First-principles data

WC gives Sn2CoMn [Fm-3m, cubic] (under biaxial strain of -0.8% in the (111) plane) (remark: not the ground state) a net magnetic moment of 0.7 μB per atom.
r2SCAN predicts that SnSi4C5 [I-4m2] has a volume of 11 Å³ per atom.
TASK predicts that indium(I) bromide [Cmcm, orthorhombic] (pressure: 4.5 GPa) has a calculated smallest direct gap of 1.739 eV. Experimentally, InBr (Cmcm) at ambient pressure has a smallest direct gap of 2.33 eV (2 K, polarised reflection).
PBE gives Pt2CoFeB4 [Pm, monoclinic] (cell parameters taken from FeCoNi2B4) a calculated band gap of 0.0 eV.
PBEsol gives NbCrMo [P3m1] a density of 9.080 g/cm³, a mean distance to the nearest neighbour of 2.653 Å, a lattice constant a of 4.331 Å, a lattice constant c of 2.712 Å and a mean distance from the Cr site to its 8 nearest neighbours of 2.670 Å.
MS2 gives BiPb [Fm-3m, cubic] (remark: doubtful: the k-mesh, or the interpolation on it, may be too coarse) a density of states within about 0.2 eV of the Fermi level of 0.663 states/eV per atom and a mean Fermi velocity of 13.42 10⁵ m/s.
MACE-MPA-0 (machine-learned potential) gives Ru6MoTi [P-6m2, hexagonal] a shear modulus (Hill average) of 110.5 GPa, a Young's modulus (Hill average) of 291.4 GPa, an elastic constant C11 of 416.2 GPa, an elastic constant C12 of 185.7 GPa, an elastic constant C13 of 184.9 GPa and an elastic constant C33 of 462.7 GPa.
PBEsol gives In4PAs3 [R3m] a bulk modulus of 58 GPa.